Simulation summary

When CMo2 (hexagonal, L'3 type, P63/mmc) is measured, the band gap is 0 eV (a metal, no gap). We ran r2SCAN+SOC on CMo₂ (P3̄m1) and found that its computed bandgap energy is 0.0 eV.
When Ca₄S₅Sr₂Te (C2) is calculated with DD-RSH-CAM+SOC, the computed bandgap energy is 3.5 eV.
When BrClPb₃S₂ (Cm) is calculated with GGA-PBEsol, the computed bandgap energy is 1.3 eV.
When Fe₂Ga₂Ge (C2/m) is calculated with optB86b-vdW (remark: not the ground state), the computed bandgap energy is 0.0 eV.
We ran HSE06 on Cd₄Hg₂S₃Te₃ (Cm) and found that its computed bandgap energy is 0.6 eV.
In experiments on Cd2Se3Zn (alloy, P63mc), the band gap is 1.99 eV (295 K, photoluminescence). When Cd₂Se₃Zn (Cc) is calculated with WC, the computed bandgap energy is 0.5 eV.
Experiment gives unstrained Nb2O5 (orthorhombic T-phase, Pbam) a band gap of 3.42 eV (powder, UV-vis spectroscopy). We ran HSE12s on Nb₂O₅ (diniobium pentoxide) (C2/m) (ε_[001] = +2%, uniaxial) and found that its computed bandgap energy is 4.3 eV.
When Br₂Cl₄K₂Mn (I4/mmm) (+1.2% (001) biaxial strain) is calculated with DD-r2SCANH, the computed bandgap energy is 2.1 eV.
When YCuIn (P63/mmc) (on the lattice of ScCuIn) is calculated with GGA-PBEsol, the computed bandgap energy is 0.0 eV.
We ran HSE06 on MoNiSi (Imma) (at the lattice parameters of MoNiGa) and found that its computed bandgap energy is 0.0 eV.
When C₂Ga₂NbZr₃ (P3m1) (at the lattice parameters of Zr₃NbAl₂C₂) is calculated with HSE06, the computed bandgap energy is 0.0 eV.
We ran HSE06 on ordered Ge₀.₅Si₀.₅O₂ (Cmmm) (+0.8% (010) biaxial strain) and found that its computed bandgap energy is 5.0 eV.
When ordered AlP₀.₂Sb₀.₈ (R3m) is calculated with r²SCAN, the computed bandgap energy is 0.7 eV.
When AgCdKSe₂ (P2/c) is calculated with HSE06, the computed bandgap energy is 2.5 eV.
We ran HSE06 on Al₂CO (aluminium monoxycarbide) (R3̄m) (at p = 6 GPa) and found that its computed bandgap energy is 1.9 eV.
When Al₃GaGd (I4mm) is calculated with HSE03, the computed bandgap energy is 0.0 eV.
When IrMo₂Zn (P4/mmm) (at the lattice parameters of Fe₂IrZn) is calculated with PBEsol+SOC, the computed bandgap energy is 0.0 eV.
Experiment gives unstrained MgSe (zincblende, F-43m) a band gap of 4.0 eV. We ran M06-2X on wurtzite magnesium selenide (P6₃mc) (+1.5% (112̄0) biaxial strain) and found that its computed bandgap energy is 5.7 eV.
We ran HSE06 on Ge₅Pb₃ (R3m) (at the lattice parameters of Sn₃Ge₅) and found that its computed bandgap energy is 0.0 eV.
When B₂PSb (R3m) (ε_[112̄0] = +2%, uniaxial) is calculated with M06-SX, the computed bandgap energy is 0.7 eV.
When NaLiCa2AsP (Pm) is calculated with HSEsol, the computed bandgap energy is 2.3 eV.
We ran DD-PBE0+SOC on BaCdF₄ (Cmc2₁) and found that its computed bandgap energy is 8.7 eV.
When Sc2AgGa3 (Pmm2) (at 4 GPa) is calculated with vdW-DF3-opt1, the computed bandgap energy is 0.0 eV.
When ZnS (F-43m) is measured, the band gap is 3.6 eV (β, 0 K). When zinc-blende ZnS (F4̄3m) is calculated with GGA-PBEsol, the computed bandgap energy is 2.1 eV.